Calculated properties

Compound & Space group & Case & Method & Average volume per atom [Å³/atom] & measured \\
\hline
Co2HfGa2 & I4/mmm & -1% uniaxial strain along [001] & PBEsol & 14 & - \\
wurtzite InSb & P63mc & +1.2% biaxial strain in the (11-20) plane & PET-OMAD-S+D3(BJ) (machine-learned potential) & 34 & unstrained InSb (F-43m): volume 34.12 Å³/atom (diffraction) \\